Computed values

According to PET-OMat-S (machine-learned potential), the (010) face of Cr1 H1 Ti1 (Amm2) (thickness t = 4.8 Å) has a surface energy of 1.96 J/m².
According to revPBE, α-GeTe has a theoretical widest gap near the Fermi level of 0.610 eV and a theoretical gap between filled and empty levels of 0.610 eV. Measurements on it find an optical gap of 0.5 eV.
At the DFT (PBEsol) level, Pb1 Zn1 (P4/mmm) (remark: doubtful: the cell and its end members may not have kept one structure) shows an energy of mixing from Pb and Zn in the Fm-3m structure of 184.4 meV/atom.
At the DFT-LDA level, a two-dimensional crystal of Ge2 S1 Se1 (Pmc2$_1$) (2L) (remark: doubtful) shows an ionization potential of 4.81 eV. In the lab, Ge2 S1 Se1 (alloy, Pnma) shows an ionisation energy of 5.6 eV (XPS).
At the RPBE level, a two-dimensional crystal of Hf1 Se2 Sn1 Te2 (P2/m) (1-layer slab) (remark: doubtful: the k-mesh, or the interpolation on it, may be too coarse) shows a density of states within about 0.2 eV of the Fermi level of 0.285 states/eV per atom.
At the r2SCAN meta-GGA level, the (11$\bar{2}$0) face of Cd1 Mg1 S2 (P3m1) (thickness t = 8.2 Å) shows a surface energy of 0.52 J/m².
According to PW91, Ge1 Si5 W3 (Fmm2) (remark: doubtful) has a density of states within about 0.2 eV of the Fermi level of 0.095 states/eV per atom.
At the vdW-DF-cx level, Ge1 Si3 W2 (Aem2) (remark: doubtful: it includes the strain energy of another functional's geometry) shows a formation energy of -0.26 eV per atom.